monoclinic CuScAs₂O₇ (#5) by HSE06 -> theoretical energy band gap 2.13 eV
Ba2ScSbO6 (Fm-3m) by HSE06 -> theoretical energy band gap 5.35 eV [experiment: band gap 4.2 eV (powder, diffuse reflectance)]
Ra4Zr3TiO12 (P4/mmm) by G0W0 with spin-orbit coupling -> theoretical energy band gap 3.42 eV
BaFeF4 (Cmc21) by HSE06 -> theoretical energy band gap 4.01 eV
tetragonal Mn₂FeAl₃ (#123), no spin by r²SCAN -> theoretical energy band gap 0.00 eV
tetragonal PbLa₂Se₄ (#122) by HSE06 -> theoretical energy band gap 2.40 eV [experiment: PbLa2Se4 (I-43d): band gap 1.26 eV (p-type)]
tetragonal Sr₃Nb₂O₇ (#139) by HSE06 -> theoretical energy band gap 0.00 eV
tetragonal AgHg₂AlSe₄ (#82) by HSE06 -> theoretical energy band gap 0.89 eV
Rb2TeSe4 (C2/m) by G0W0 with spin-orbit coupling -> theoretical energy band gap 1.94 eV
monoclinic Na₂Ti₆O₁₃ (#12) by r²SCAN -> theoretical energy band gap 3.46 eV [experiment: band gap 3.5 eV (powder)]
orthorhombic BaNi₂Ge (#59) by r²SCAN -> theoretical energy band gap 0.00 eV
monoclinic Ca₄SmO(BO₃)₃ (#8) by HSE06 (remark: 4f levels left out) -> theoretical energy band gap 6.16 eV
thortveitite-type Mg₂As₂O₇ by HSE06 -> theoretical energy band gap 5.52 eV
monoclinic BiCrO₃ (#15) by HSE06 -> theoretical energy band gap 2.88 eV [experiment: band gap 1.4 eV (monoclinic distorted perovskite, powder, soft X-ray emission and absorption)]
cubic VOs (#221) by r²SCAN -> theoretical energy band gap 0.00 eV
CaCd2Se3 (Cc) by DD-RSH-CAM with spin-orbit coupling -> theoretical energy band gap 2.94 eV
hexagonal CdSe (#180) by HSE06+D3 -> theoretical energy band gap 0.93 eV [experiment: CdSe (phase not stated): band gap 1.74 eV (bulk material)]
orthorhombic Rb₂Mn₃O₄ (#72) by HSE06 -> theoretical energy band gap 2.38 eV
trigonal Ba₃ZnTa₂O₉ (#164) by r2SCANh -> theoretical energy band gap 4.84 eV
tetragonal ordered In₀.₇₅Al₀.₂₅Sb (#121) by r2SCAN+rVV10 -> theoretical energy band gap 0.59 eV
cubic Be₃N₂ (#206) by DD-r2SCANH -> theoretical energy band gap 5.60 eV [experiment: Be3N2 (Ia-3): band gap 3.8 eV (film, ellipsometry)]
La3GdO (Pm-3m) by r2SCAN+rVV10 -> theoretical energy band gap 0.00 eV
Sr3As4 (Fdd2) by HSE06 -> theoretical energy band gap 1.19 eV
tetragonal Cs₃P₇ (#76) by HSE06 -> theoretical energy band gap 3.10 eV